DFT results

Crystal  Space group  System  Method  Result  experiment
InGaP$_{2}$  #156  -  DFT-PBEsol  formation enthalpy -0.27 eV per atom  -
CsGdCdTe$_{3}$  #63  -  DFT-PBEsol  cell parameter a 4.486 Å; cell length b 16.78 Å; c 11.69 Å  a = 4.512, b = 16.783, c = 11.818 Å (293 K, diffraction, on the paper's own axes)
GaAlO$_{3}$  #160  isolated sheet, N = 3 layers  rev-vdW-DF2  cleavage energy 1.03 J/m2  -
TiAl2  Cmmm  (010) surface, 17.9 Å film  optB88-vdW  work function Φ 4.52 eV  -